Computed values

| Compound | Symmetry | experiment | Functional | Result |
|---|---|---|---|---|
| orthorhombic CsCuF3 | Pbcn | - | r2SCAN meta-GGA | average volume per atom 18.3 Å^3/atom |
| LiAlSeBr2 | Cc | - | DD-RSH-CAM with spin-orbit coupling | theoretical Eg^dir − Eg (DD-RSH-CAM) 0.00 eV |
| LiAl2RuO6 | R3 | - | r2SCAN meta-GGA | volumetric mass density 4.66 g/cm3; formation energy with respect to competing phases 51 meV/atom; atomization energy per atom 5.56 eV/atom |
| orthorhombic CdNaO4V | Cmcm | volume 13.19 Å³/atom (diffraction) | DFT (PBE) | average volume per atom 13.9 Å^3/atom |